GLLB-SC run on KLi6BiO6 (R-3m), +1.5% uniaxial strain along [1-100], other dimensions held (remark: doubtful) finished: hole mass (harmonic mean over directions) = 1.677 m_e
DFT-r2SCAN run on h-BN (P63/mmc), +1.6% uniaxial strain along [1-100] (remark: doubtful) finished: hole mass (harmonic mean over directions) = 1.032 m_e
PBE+D3(BJ) run on ordered Sn0.5GeSi1.5N4 (Pm, monoclinic) finished: hole mass (harmonic mean over directions) = 1.873 m_e
optB88-vdW run on Si2GeO6 (C2, monoclinic), -0.5% uniaxial strain along [010] (remark: doubtful) finished: hole mass (harmonic mean over directions) = 3.572 m_e
GLLB-SC run on NaLiNb2O6 (R3), -3.6% biaxial strain in the (0001) plane, other dimensions held finished: hole mass (harmonic mean over directions) = 2.532 m_e
PBE+D3(BJ) run on CdTiO2Cl2 (Pmm2, orthorhombic) (remark: doubtful) finished: hole mass (harmonic mean over directions) = 1.306 m_e
SCAN run on ScBN2 (P3m1, trigonal) finished: hole mass (harmonic mean over directions) = 1.171 m_e
DFT-r2SCAN run on Na-Mn-Bi compound NaMnBi (P4/nmm, tetragonal), -1.5% biaxial strain in the (110) plane finished: hole mass (harmonic mean over directions) = 0.272 m_e, largest spin moment on one atom = 4.177 μB, energy relative to the unstrained cell = 2.105 meV/atom, mean in-plane stress, positive in tension = -0.878 GPa; vs measured: unstrained NaMnBi (P4/nmm): ordered moment = 4.5 μB (powder, for Mn, 16 K, neutron diffraction)
DFT-PBE run on wurtzite magnesium telluride finished: hole mass (harmonic mean over directions) = 0.455 m_e
DFT-PBE run on cubic cesium lead tribromide (Pm-3m, cubic), +1.2% uniaxial strain along [110] finished: hole mass (harmonic mean over directions) = 0.183 m_e, energy relative to the unstrained cell = 0.281 meV/atom, uniaxial stress, positive in tension = 0.175 GPa; vs measured: unstrained CsPbBr3 (Pnma): hole mass = 0.24 m_e (single crystal, angle-resolved photoelectron spectroscopy)
GLLB-SC run on Li4NCl (R-3m) (remark: doubtful) finished: hole mass (harmonic mean over directions) = 1.292 m_e
DFT-PBE run on ordered Mg0.75Zn0.25S0.5Se0.5 (I4/mmm, tetragonal), +0.75% uniaxial strain along [100] (remark: doubtful: the gap is so narrow that the bands may be inverted) finished: hole mass (harmonic mean over directions) = 0.412 m_e
r2SCAN+rVV10 run on BaCaTi2O6 (P4mm) (remark: doubtful) finished: hole mass (harmonic mean over directions) = 1.292 m_e
DFT-PBE run on ordered PbZr0.5Ti0.5O3 (Pmm2, orthorhombic) finished: hole mass (harmonic mean over directions) = 0.572 m_e
DFT-PBE run on PbSe (lead(II) selenide), two-dimensional crystal, +2% biaxial strain in its plane finished: hole mass (harmonic mean over directions) = 0.143 m_e
PBE+D4+SOC run on ordered Cd0.5Zn0.5Te (P-4m2, tetragonal) finished: hole mass (harmonic mean over directions) = 0.121 m_e
DFT-PBE run on ordered CuGa0.5Al0.5Se2 (I-4, tetragonal), +3% uniaxial strain along [100] finished: hole mass (harmonic mean over directions) = 0.205 m_e
DFT-PBEsol run on CsPbClI2 (Pmmm, orthorhombic) finished: hole mass (harmonic mean over directions) = 0.512 m_e
optB88-vdW run on ordered BaZr0.5Ti0.5O3 (P4/mmm, tetragonal), -0.75% biaxial strain in the (001) plane finished: hole mass (harmonic mean over directions) = 1.268 m_e
DFT (LDA) run on MgHf2O5 (Cmcm) (remark: doubtful) finished: hole mass (harmonic mean over directions) = 1.003 m_e
SCAN run on rock-salt calcium selenide, -0.75% uniaxial strain along [110] finished: hole mass (harmonic mean over directions) = 0.426 m_e, energy relative to the unstrained cell = 0.453 meV/atom, uniaxial stress, positive in tension = -0.739 GPa
DFT-PBEsol run on α-gallium(III) oxide (R-3c, rhombohedral), -2% uniaxial strain along [0001] finished: hole mass (harmonic mean over directions) = 1.469 m_e, energy relative to the unstrained cell = 3.591 meV/atom, uniaxial stress, positive in tension = -5.625 GPa
DFT (LDA) run on GaSe (gallium(II) selenide), two-dimensional crystal, +1.5% uniaxial strain along a shortest lattice vector, other dimensions held (remark: doubtful) finished: hole mass (harmonic mean over directions) = 2.830 m_e
DFT-PBEsol run on ordered Ge0.25Si0.75O2 (P3, trigonal) finished: hole mass (harmonic mean over directions) = 1.774 m_e
DFT (LDA) run on magnesium zinc oxide Mg2ZnO3 (P-3m1, trigonal), +0.8% uniaxial strain along [1-100] (remark: doubtful) finished: hole mass (harmonic mean over directions) = 1.197 m_e
DFT-PBEsol run on ordered Mg0.5Cd0.5S0.625Se0.375 (R3m, rhombohedral), on the lattice of Mg4Zn4S5Se3 finished: hole mass (harmonic mean over directions) = 0.430 m_e
DFT-PBEsol run on Sr3Ti2SnO9 (P4/mmm), -2.4% uniaxial strain along [001], other dimensions held (remark: doubtful) finished: hole mass (harmonic mean over directions) = 1.108 m_e
DFT-PBE run on Pb6S5Se (P-3m1), +3% biaxial strain in the (0001) plane (remark: doubtful: the gap is so narrow that the bands may be inverted) finished: hole mass (harmonic mean over directions) = 0.158 m_e
DFT-PBE run on LiTaO3 (R-3c) finished: hole mass (harmonic mean over directions) = 1.777 m_e
WC run on RbBiO2 (R-3m) finished: hole mass (harmonic mean over directions) = 1.621 m_e
DFT-PBEsol run on SiCO4 (C2221), -3.6% uniaxial strain along [001] finished: hole mass (harmonic mean over directions) = 1.892 m_e, energy relative to the unstrained cell = 4.608 meV/atom, uniaxial stress, positive in tension = -3.539 GPa
DFT-PBE run on B3N2P (Imm2, orthorhombic) (remark: doubtful) finished: hole mass (harmonic mean over directions) = 0.367 m_e